Calculated properties

Ba<sub>2</sub>ScUO<sub>6</sub> [Fm-3m]
functional: r2SCAN+U
remark: the magnetic order is undecided
net magnetization: 0.10 μB/atom

YPaPt2 [Pmc21]
functional: r2SCAN
net magnetization: 0.00 μB/atom

Y<sub>2</sub>Fe<sub>8</sub>Co<sub>9</sub> [R-3m]
functional: r2SCAN
density ρ: 7.67 g cm⁻³
energy relative to competing phases: 88 meV/atom
cohesive energy E<sub>c</sub>: 4.75 eV per atom
D(E<sub>F</sub>): 0.65 per eV per atom

CuNi3O4 [I4/mmm]
functional: r2SCAN
net magnetization: 0.00 μB/atom

FeO [C2/c], transition: Néel
functional: r2SCAN+U fit to orders
mean-field Néel temperature T_N from energy mapping: 332 K
θ<sub>CW</sub> (fit to energies of magnetic configurations): -143 K
spin-wave bandwidth from exchange constants fitted to magnetic orderings: 55 meV
spin-wave velocity v<sub>sw</sub> from exchange constants fitted to different magnetic orders: 14.1 km s⁻¹
lab value: FeO (Fm-3m): Curie-Weiss temperature = -570 K (fcc magnetic ion lattice)

BeSc<sub>2</sub>S<sub>4</sub> [Pnma]
functional: r2SCAN
calculated minimum vertical gap between the valence and conduction bands: 2.09 eV

EuIrGa<sub>2</sub> [Cmcm]
functional: PBE
ΔH<sub>f</sub>: -0.62 eV per atom

lanthanum oxide bromide (LaOBr) [P4/nmm]
functional: PBE
density ρ: 5.26 g cm⁻³
energy relative to competing phases: -128 meV/atom
cohesive energy E<sub>c</sub>: 5.90 eV per atom
lab value: density = 6.11 g/cm³ (PbFCl type, X-ray density from lattice constants, X-ray diffraction)

K<sub>3</sub>Na<sub>2</sub>Se<sub>4</sub>I [R-3m]
functional: derived from HSE06 under pressure (with r2SCAN+rVV10's cells and pressures)
magnitude of the band gap volume deformation potential (HSE06): 0.06 eV

Cs4Ni3F12 [P2/m], element: Ni
functional: PBEsol+U+V (U and V by linear response)
highest PBEsol+U+V on-site magnetic moment: 1.71 Bohr magnetons

RbAgBr<sub>4</sub> [P2<sub>1</sub>/c]
functional: HSE06
calculated band-gap energy: 1.58 eV

α-SnSe [Pnma]
functional: optB86b-vdW
calculated monolayer E<sub>g</sub>,dir − E<sub>g</sub>: 0.05 eV
depth of the highest occupied state below the vacuum level in an isolated layer: 4.47 eV
vacuum-level shift from one side of a freestanding layer to the other: 0.00 eV
calculated bandgap difference ΔE<sub>g</sub> (isolated layer minus bulk crystal): 0.45 eV
2D magnetization M<sub>2D</sub> of a freestanding layer: 0 μB per nm²

LiLa<sub>4</sub>AuO<sub>8</sub> [Cmmm]
functional: PBE
ΔH<sub>f</sub>: -2.73 eV per atom

manganese(IV) fluoride (MnF<sub>4</sub>) [I4<sub>1</sub>md]
functional: r2SCAN+U
average volume per atom: 11.4 Å^3/atom

Ru<sub>2</sub>MnSb [Fm-3m]
functional: r2SCAN+rVV10
ΔH<sub>f</sub>: -0.26 eV per atom

silver orthothioantimonite (Ag<sub>3</sub>SbS<sub>3</sub>) [R3]
functional: r2SCAN+rVV10
average volume per atom: 25.0 Å^3/atom
lab value: Ag3SbS3 (R3c): volume = 21.91 Å³/atom (diffraction)

ZnGeO3 [Pnma]
functional: HSE06
calculated band-gap energy: 3.97 eV

LiCo<sub>2</sub>Sn [Fm-3m]
functional: r2SCAN
density ρ: 7.38 g cm⁻³
energy relative to competing phases: 249 meV/atom
cohesive energy E<sub>c</sub>: 3.49 eV per atom
D(E<sub>F</sub>): 0.39 per eV per atom

TmNi₂B₂C [I4/mmm, no. 139]
functional: PBE
average volume per atom: 10.7 Å^3/atom

Pt4AlSi [P4/mmm]
functional: r2SCAN
net magnetization: 0.00 μB/atom

Au<sub>2</sub>BrCl [I4<sub>1</sub>md]
functional: r2SCAN+rVV10
ΔH<sub>f</sub>: -0.20 eV per atom

nickel rhodite (NiRh<sub>2</sub>O<sub>4</sub>) [Imma], start: r²SCAN
functional: DFT (r2SCAN)
starting DFT (r2SCAN) gap for G0W0: 0.75 eV

LuMgAl [Imma]
functional: r2SCAN
ΔH<sub>f</sub>: -0.26 eV per atom

Sr2LaOsO6 [Pc]
functional: r2SCAN
maximum atomic magnetic moment μ<sub>max</sub>: 1.39 Bohr magnetons
magnetic polarization J: 0.00 T
energy change from FM to the most stable non-FM ordering: -14.5 meV per magnetic atom